Task: estimate the SCAN result for trigonal InAuSe₂ (P3m1, trigonal) (remark: doubtful).
Answer: average Fermi velocity 3.913 10⁵ m/s

Q: What does vdW-DF give for rhombohedral Ga₂AlScN₄ (R3m, rhombohedral) (biaxial ε_∥ = +1.6%, (0001) plane)?
A: The strain energy E_s is 7.736 meV/atom and the direction-averaged in-plane stress σ_ip (positive for tension) is 7.269 GPa.

Q: What does WC give for monoclinic SnSi₃CGe₃ (Cm, monoclinic) (biaxial ε_∥ = -2.25%, (001) plane) (remark: doubtful: the gap is so narrow that the bands may be crossed or inverted)?
A: The calculated minimum direct band gap is 0.168 eV.

Q: What does DFT (PBE) give for tetragonal V₂O₅ (I4/mmm, tetragonal)?
A: The formation energy from the elements is -2.13 eV atom⁻¹.
Experiment gives V2O5 (Pmmn) a formation enthalpy of -1551 kJ/mol (powder, 298 K, standard enthalpy quoted from the CRC Handbook).

Task: estimate the SCAN result for rhombohedral AgFe₂LiO₆ (R32, rhombohedral) (remark: doubtful: it includes the strain energy of another functional's geometry).
Answer: formation energy from the elements -1.14 eV atom⁻¹

Q: What does DFT (PBE) give for Cd2SSe (P3m1)?
A: The lowest zone-center optical phonon frequency (negative if imaginary) is 38.29 cm^-1.

Q: What does r2SCAN meta-GGA give for CoPt2NiSi4 (Pm) (+3% biaxial strain in the (001) plane)?
A: The electronic DOS in a window of about ±0.2 eV centered on the Fermi energy is 0.292 states/eV per atom.

Q: What does PET-OMat-S (machine-learned potential) give for CdHg5Te6 (Pm) (remark: without LO-TO splitting)?
A: The maximum zone-center phonon frequency (no LO-TO splitting) is 135 cm^-1.